DFT results

| formula | space group | system | theory | remark | result | experiment |
|---|---|---|---|---|---|---|
| SrSnO3 (strontium stannate) | #127 | -0.8% (001) biaxial strain | rigid-ion Morse (force field) | - | cell volume per atom 13 A^3/atom | unstrained SrSnO3 (Pnma): volume 13.13 Å³/atom (diffraction) |
| LiCo6Bi4 | P-6m2 | - | rSCAN | - | N(E) within ~0.4 eV of EF 0.717 states/eV per atom; spin polarization near EF -43.81 %; maximum local spin moment 1.726 Bohr magnetons | - |
| TiHfN2 | #5 | - | PET-MAD-S 1.6 (machine-learned potential) | without LO-TO splitting | highest Γ-point phonon frequency 606 1/cm | - |
| CrBr3 | - | sheet, +0.5% biaxial strain in its plane | DFT (PBE) | - | nearest-neighbor distance averaged over all atoms 2.524 angstrom; z_max − z_min of the atomic positions 2.872 angstrom; minimum distance from Cr to its nearest neighbors 2.524 angstrom; longest Cr bond length in the first coordination shell 2.524 angstrom | - |
| Ga3Au | #223 | under 10 GPa | DFT (PBEsol) | - | cell volume per atom 16 A^3/atom | - |
| Li2GeWO6 | R-3 | - | HSE06@PBE | - | calculated bandgap 4.3 eV | - |
| NbSSe | #160 | - | PBE+D3(BJ) | - | electronic DOS g(EF) 0.923 states/eV per atom; average electron speed at the Fermi level 2.435 10⁵ m/s | - |
| Al4P3As | R3m | +2.25% shear strain between [1-100] and [0001] | DFT (PBE) | - | hole effective mass (harmonic mean over directions) 0.337 m_0; strain-induced change in total energy 1.374 meV atom⁻¹; τ_shear 0.917 GPa | - |
| Te (tellurium) | #123 | - | DFT (PBE) | - | K0 51 GPa | Te (P3121): bulk modulus 23 GPa (298 K, isothermal) |
| Zn2Cd | #191 | - | revPBE | without LO-TO splitting | highest Γ-point phonon frequency 229 1/cm | - |
| NaCl-type cerium monoxide | - | under biaxial strain of -1.5% in the (111) plane, other dimensions fixed | DFT (PBEsol) | - | average electron speed at the Fermi level 2.078 10⁵ m/s; strain-induced change in total energy 8.864 meV atom⁻¹; average in-plane stress (σxx + σyy)/2 (tensile > 0) -6.008 GPa | - |
| GaInAsSb | #25 | - | DFT (PBE) | - | Debye temperature (elastic) 236.7 K | - |
| MgGeAs2 (magnesium germanium arsenide) | #33 | - | DFT (PBE) | - | K0 52 GPa | - |
| In4Cu3 | #139 | -1.5% (100) biaxial strain | PET-OMat-S (machine-learned potential) | - | strain-induced change in total energy 1.244 meV atom⁻¹; average in-plane stress (σxx + σyy)/2 (tensile > 0) -0.616 GPa | - |
| MgZnO2 | P-6m2 | -0.8% uniaxial strain along [0001] | revPBE+D3(BJ) | without LO-TO splitting | highest Γ-point phonon frequency 526 1/cm | - |
| zinc blende indium phosphide | - | -3% (001) biaxial strain | Vashishta (force field) | - | strain-induced change in total energy 13.68 meV atom⁻¹; average in-plane stress (σxx + σyy)/2 (tensile > 0) -2.710 GPa | - |